ilmenite-type NaNbO3 (R-3), (10-11) surface, 17.9 Å film by GGA-PBE → electron affinity (EA) 2.64 eV
ZrO2, thin (010)-oriented layer, around 8 Å in thickness by HSE06@PBE → electron affinity (EA) 1.35 eV
MgZnTe2 (R3m, rhombohedral), (11-20) facet, 8.8-Å-thick slab by r2SCAN+D4 → electron affinity (EA) 3.13 eV
In2NP (P3m1, trigonal), (11-20) facet, 3.8-Å-thick slab by PBE+D3(BJ) → electron affinity (EA) 3.73 eV
AgP2BiSe6 (R-3), sheet, 1 layer by DFT-LDA (remark: doubtful) → electron affinity (EA) 4.53 eV
Mg3Zn2O5 (I4/mmm, tetragonal), (110) facet, 8.5-Å-thick slab by GGA-PBE → electron affinity (EA) 2.69 eV
Sn2Ge2SSe3 (Pm), sheet, 2 layers by DFT-LDA (remark: doubtful) → electron affinity (EA) 3.55 eV
NbVO5 (Cm, monoclinic), (010) facet, 7.4-Å-thick slab by GGA-PBEsol → electron affinity (EA) 5.10 eV
PbSnCl4, nanosheet by HSE06@PBE → electron affinity (EA) 4.11 eV
SnGe4Si (P3m1, trigonal), (11-20) facet, 8.3 Å layer with hydrogen surface passivation by r2SCAN+D3(BJ)-ATM → electron affinity (EA) 3.27 eV
trirutile CoTa2O6, (001) facet, 4.5-Å-thick slab by GGA-PBEsol → electron affinity (EA) 7.64 eV
B4N3P (Cm, monoclinic), (010) facet, 6.8-Å-thick slab by HSE06@PBE → electron affinity (EA) 4.02 eV
CaTa2O6 (P4_2/mnm, tetragonal), (100) facet, 9.8-Å-thick slab by DFT-LDA → electron affinity (EA) 4.97 eV
BiSb3SeTe5 (Cm, monoclinic), (010) facet, 8.5-Å-thick slab by PBE+D4 → electron affinity (EA) 3.98 eV
Mo2SSe3 (P2/m, monoclinic), nanosheet, layer number N = 1 by HSE06@PBE (remark: doubtful) → electron affinity (EA) 3.25 eV
CaGaGeH (P3m1, trigonal), (11-20) facet, 8.3-Å-thick slab by DFT-LDA → electron affinity (EA) 3.63 eV
AlBN2 (Cm, monoclinic), (010) facet, 4.0-Å-thick slab by GGA-PBE → electron affinity (EA) 3.67 eV
SnGeO4 (I-4m2, tetragonal), (100) facet, 3.9-Å-thick slab by r²SCAN → electron affinity (EA) 5.13 eV
Ga2SeS (P3m1), sheet, 1 layer by HSE06@PBE (remark: doubtful) → electron affinity (EA) 3.49 eV
WSSe, nanosheet by HSE (remark: doubtful) → electron affinity (EA) 3.35 eV
CsReN2F2 (C2/c), (001) surface, 6.1 Å film by GGA-PBEsol → electron affinity (EA) 3.69 eV
Ge3Si (P6_3mc, hexagonal), (10-10) facet, 10.3 Å layer with hydrogen surface passivation by DFT-LDA → electron affinity (EA) 3.68 eV
Ba2Te3 (I4_1md, tetragonal), (110) facet, 4.7-Å-thick slab by optB88-vdW → electron affinity (EA) 3.22 eV
Hg2ZnTe3 (Imm2), (010) surface, 13.3 Å film by HSE → electron affinity (EA) 4.06 eV
Cs2LiCl3 (Cmcm), (110) surface, 8.4 Å film by GGA-PBE → electron affinity (EA) 0.99 eV
GaAlP2, thin (11-20)-oriented layer, ~8 Å thick ({110} of the parent cubic lattice), outermost P replaced by As by vdW-DF → electron affinity (EA) 4.05 eV
BeZnO2 (I-42d, tetragonal), (110) facet, 7.6-Å-thick slab by HSE06@PBE → electron affinity (EA) 3.30 eV
wurtzite CuI, (10-10) facet, 14.5-Å-thick slab by GGA-PBEsol → electron affinity (EA) 3.21 eV; vs experimental value: CuI (F-43m): electron affinity 3 eV
KNaI2 (R-3m, rhombohedral), (11-20) facet, 4.7-Å-thick slab by PW91 → electron affinity (EA) 1.34 eV
Ta2O5 (Pmmn, orthorhombic), (010) facet, 13.0-Å-thick slab by GGA-PBEsol → electron affinity (EA) 4.73 eV; vs experimental value: Ta2O5 (phase not stated): electron affinity 3.3 eV
α-GeSe (Pnma, orthorhombic), nanosheet, 4 layers thick by rev-vdW-DF2 → electron affinity (EA) 3.90 eV; vs experimental value: GeSe (Pnma): electron affinity 4.27 eV (ionisation energy less the band gap)
Sc2Sb2Se4TeS, nanosheet by GGA-PBEsol (remark: doubtful) → electron affinity (EA) 3.93 eV